When In4AlP5 (indium aluminum phosphide) (Cm, #8) (-1.5% uniaxial strain parallel to [010]) is calculated with DFT-PBEsol, the calculated VBM–CBM gap is 0.9 eV. In experiments on Al0.2In0.8P (P63mc), the band gap is 1.8 eV (nanostructure, 300 K, broad cathodoluminescence peak assigned to the shell). We ran PET-OMat-S+D3(BJ) (machine-learned potential) on ZB InP ((001) in-plane biaxial strain of +2%) and found that its average volume per atom is 26 Å3/atom. Experimentally, unstrained InP (F-43m) has a volume of 25.03 Å³/atom (diffraction). We ran SCAN on a sheet of GeSc2Te4 (+0.8% uniaxial strain along a shortest lattice vector) and found that its electron affinity is 4.5 eV. We ran MACE-MPA-0+D3(BJ) (machine-learned potential) on S3SeSn2 (Cm, #8) ((100) in-plane biaxial strain of -0.75%) and found that its average volume per atom is 23 Å3/atom. When WNb2ReS8 (tungsten niobium rhenium sulfide) (P-6m2, #187) is calculated with optB88-vdW, the formation energy is -1.0 eV atom⁻¹. When B3InN4 (R3m, #160) (P = 3 GPa) is calculated with MACE-MPA-0 (machine-learned potential), the average volume per atom is 8 Å3/atom. We ran PET-MAD-S 1.6 (machine-learned potential) on MgSb2 (magnesium antimonide) (P2_1/m, #11) (remark: doubtful: it relaxed to a cell whose proportions differ from the given one's by over 8%) and found that its average volume per atom is 30 Å3/atom. We ran SevenNet-0 (machine-learned potential) on BrMg2P (P-6m2, #187) and found that its formation energy is -0.8 eV atom⁻¹. We ran PET-OMAD-S (machine-learned potential) on AgGaS2 (silver gallium sulfide) (P-4m2, #115) and found that its configurational energy (I-42d ordering taken as zero) is 29.07 meV atom⁻¹. We ran optB88-vdW on Zr2HfTaGe4 (zirconium hafnium tantalum germanide) (Pmmm, #47) ((010) in-plane biaxial strain of +0.5%) and found that its electronic density of states near the Fermi level (within about 0.2 eV) is 0.447 states/eV per atom. We ran PET-MAD-S 1.6 (machine-learned potential) on GaP2Sb (Ima2, #46) and found that its formation energy is -0.1 eV atom⁻¹. When In3SbAs2 (P3m1) is calculated with DFT-PBEsol, the formation energy is -0.1 eV atom⁻¹. When TaMo2N3 (tantalum molybdenum nitride) (P-6m2, #187) is calculated with PET-OMat-S (machine-learned potential), the bulk modulus is 337 GPa. When RhPd intermetallic (P4/mmm, #123) (-1.2% uniaxial strain parallel to [110]) is calculated with DFT-PBEsol, the electronic density of states near the Fermi level (within about 0.2 eV) is 1.789 states/eV per atom, the average Fermi velocity is 3.542 10⁵ m/s, the strain energy per atom is 1.522 meV atom⁻¹ and the longitudinal stress in uniaxial tension (+) or compression (−) is -2.441 GPa. When CGe4Si4Ta (Imm2, #44) is calculated with DFT-PBE, the average volume per atom is 20 Å3/atom. We ran RPBE on YSc2In2N5 (yttrium scandium indium nitride) (R-3m, #166) and found that its calculated min. direct gap is 1.879 eV. We ran HSE06@PBE on cubic BaO3Sn (+1% uniaxial strain parallel to [001]) and found that its calculated min. direct gap is 2.869 eV. In experiments on unstrained BaO3Sn (cubic perovskite, Pm-3m), the smallest direct gap is 3.57 eV (single crystal, 300 K, STEM-EELS). When ZrCo6Ge6 (zirconium cobalt germanide) (P6/mmm, #191) is calculated with DFT (LDA), the average volume per atom is 12 Å3/atom. When ZrCo6Ge6 (P6/mmm) is measured, the volume is 13.32 Å³/atom (diffraction). When VMnB4 (vanadium manganese boride) (Pmmm, #47) is calculated with PET-OMat-S (machine-learned potential), the polycrystalline shear modulus in the Voigt-Reuss-Hill approximation is 198.8 GPa, the VRH Young's modulus is 481.4 GPa and the highest Γ-point phonon frequency of the simulation cell is 933.2 1/cm. We ran DFT-PBE on CaBaHf2O6 (calcium barium hafnium oxide) (P4/mmm, #123) and found that its C33 is 330.1 GPa, its C44 is 68.96 GPa, its Poisson's ratio (Voigt–Reuss–Hill average) is 0.262, its aggregate compressional wave velocity V_P is 6.222 km/s, its polycrystalline transverse sound velocity is 3.532 km/s and its Debye temperature derived from elastic moduli is 481.6 K. When Na2AgI3 (sodium silver iodide) (P-3m1, #164) ((0001) in-plane biaxial strain of +1.6%) is calculated with DFT-PBEsol (remark: without LO-TO splitting), the maximum zone-center phonon frequency (no LO-TO splitting) is 179 1/cm. When ZrWN2 (P-6) (-0.5% biaxial strain in the (10-10) plane) is calculated with AM05, the average volume per atom is 11 Å3/atom. When Cd3Zn5S8 (cadmium zinc sulfide) (P3m1, #156) (+1% uniaxial strain parallel to [1-100]) is calculated with DFT-r2SCAN, the calculated VBM–CBM gap is 1.7 eV. We ran DFT-PBEsol on MgCdZn2O4 (P3m1) (+1.5% biaxial strain in the (0001) plane) and found that its conduction-band effective mass is 0.14 mₑ. When Sb2Te3 (R-3m) (at 8 GPa) is calculated with PBE+D3, the average volume per atom is 29 Å3/atom. Experimentally, Sb2Te3 (R-3m) at ambient pressure has a volume of 31.97 Å³/atom (302 K, diffraction). We ran LAK on BiMn2VO7 (Cm) and found that its net magnetic moment μ is 0.7 μ_B/atom. When Pt2Si3 (platinum silicide) (P6_3/mmc, #194) ((0001) in-plane biaxial strain of -1.6%) is calculated with DFT-PBE, the ε_⊥ (normal to the (0001) plane) is 0.971 %. When TaMo3S8 (tantalum molybdenum sulfide) (Pmm2, #25) (-2.4% uniaxial strain parallel to [001]) is calculated with r²SCAN+D3(BJ), the lattice constant a is 3.235 Å, the cell length b is 12.23 Å, the c is 5.436 Å, the density is 5.598 g/cc, the mean nearest-neighbour distance is 2.397 Å and the shortest bond length from Ta to its first coordination sphere is 2.425 Å. We ran PBE+D3(BJ) on PbBi6Se10 (lead bismuth selenide) (R-3m, #166) and found that its formation energy is -0.4 eV atom⁻¹. We ran PET-MAD-S 1.6 (machine-learned potential) on CGe3PbSi3 (Cm, #8) and found that its softest optical mode frequency at q = 0 (negative if unstable) is 84.67 1/cm. When Li2PtCd intermetallic (F-43m, #216) is calculated with DFT-PBE, the electronic density of states near the Fermi level (within about 0.2 eV) is 0.314 states/eV per atom, the average Fermi velocity is 7.629 10⁵ m/s, the polycrystalline shear modulus in the Voigt-Reuss-Hill approximation is 11.71 GPa, the VRH Young's modulus is 33.17 GPa, the C11 is 67.73 GPa and the C12 is 65.35 GPa. We ran GFN1-xTB (tight binding) on ZrSi2N4 (Pm) and found that its calculated min. direct gap is 1.478 eV.